Calculated properties

DFT-LDA predicts that GaN [P63/mmc] has a theoretical bandgap energy of 1.31 eV. In experiments on GaN (hexagonal), the band gap is 3.4 eV (298 K, direct, approximate).
DFT (PBEsol) predicts that NaLiMn2O4 [P2] has a mean atomic volume of 9.9 Å3/atom.
DFT (PBEsol) gives La2O3 [P6/mmm] (-1% biaxial strain in the (0001) plane) a mean atomic volume of 22.0 Å3/atom. Experiment gives unstrained La2O3 (Ia-3) a volume of 18.62 Å³/atom (diffraction).
DFT (PBE) predicts that a 2D slab of WMoSe4 (fixed WMoS4 cell) has a VBM depth below vacuum of 5.05 eV.
DFT (PBEsol) gives hexagonal CsCdBr3 (under uniaxial strain of +1% in the [0001] direction) a theoretical min. direct gap of 2.808 eV. As measured, unstrained CsCdBr3 (P63/mmc) has an optical gap of 4.1 eV (experimental value quoted from earlier work).
DFT (PBEsol) gives beta-Cu2P2O7 ((100) plane strained biaxially by -0.5%) (remark: not the ground state) a mean atomic volume of 11.0 Å3/atom. Experimentally, unstrained Cu2P2O7 (C2/m) has a volume of 10.91 Å³/atom (diffraction).
PET-OMat-S (machine-learned potential) predicts that BiSbO2Te2 [Cmmm] (under 6 GPa pressure) has a mean atomic volume of 22.4 Å3/atom.
MS2 predicts that GeSn2C2 [R3m] has a N(E) within ~0.2 eV of E_F of 0.226 states/eV per atom.